Calculated properties

| Compound | Space group | Case | Functional | Remark | Result | experiment |
|---|---|---|---|---|---|---|
| KB₂BiO₆ | R3̄ | - | DFT (PBEsol) | - | elastic constant C33 52.39 GPa; elastic constant C44 18.64 GPa; Poisson's ratio from the Hill-averaged bulk and shear moduli 0.265; polycrystalline longitudinal elastic wave velocity v_l 4.469 km/s; shear sound speed (polycrystalline) 2.526 km/s; θ_D from elastic constants 351.1 K | - |
| selenious anhydride | C2/c | - | rVV10 | - | cell volume per atom 15.6 A^3/atom | SeO2 (P42/mbc): volume = 14.58 Å³/atom (139 K, diffraction) |
| ZrW₂S₅Se | Cm | biaxially strained by +2.25% in the (001) plane, cell otherwise fixed | rVV10 | without LO-TO splitting | maximum zone-center phonon frequency (no LO-TO splitting) 397 cm^-1 | - |
| dititanium nitride | P3̄m1 | - | DFT (r2SCAN) | doubtful | formation enthalpy -1.44 eV per atom | Ti2N (P42/mnm): formation enthalpy = -397.4 kJ/mol, or -1.373 eV/atom (handbook value quoted as experimental) |
| Sn3PtS6Se2 | P3m1 | -2.4% uniaxial strain along [11-20] | PET-OMat-S+D3(BJ) (machine-learned potential) | - | lowest zone-centre optic mode frequency (negative when imaginary) 12.53 cm^-1 | - |
| CaPdAg₄ | F4̄3m | (111) plane strained biaxially by -0.5% | DFT (r2SCAN) | without LO-TO splitting | maximum zone-center phonon frequency (no LO-TO splitting) 259 cm^-1 | - |
| Co₂In₃ | P3̄m1 | - | WC | doubtful: it includes the strain energy of another functional's geometry | formation enthalpy 0.02 eV per atom | - |
| In₅Al₂As₅Sb₂ | R3m | - | PET-MAD-S 1.6 (machine-learned potential) | - | elastic constant C44 21.93 GPa; Poisson's ratio from the Hill-averaged bulk and shear moduli 0.299; Vickers hardness (empirical model) 3.787 GPa; polycrystalline longitudinal elastic wave velocity v_l 4.113 km/s; shear sound speed (polycrystalline) 2.202 km/s; θ_D from elastic constants 239.5 K | - |
| Sr3SSe2 | Immm | - | DFT (PBEsol) | doubtful | m_e* 0.38 m0 | - |
| Au₂TiF₆ | P3̄1m | - | MS2 | - | m_e* 0.80 m0 | - |
| Hf₂CN₄ | P3̄m1 | - | PET-MAD-S 1.6 (machine-learned potential) | - | elastic constant C44 23.18 GPa; Poisson's ratio from the Hill-averaged bulk and shear moduli 0.396; polycrystalline longitudinal elastic wave velocity v_l 5.283 km/s; shear sound speed (polycrystalline) 2.195 km/s; θ_D from elastic constants 320.5 K | - |
| LiTiPtGa | F4̄3m | - | DFT (r2SCAN) | - | orientationally averaged effective hole mass (harmonic average) 0.965 m0 | - |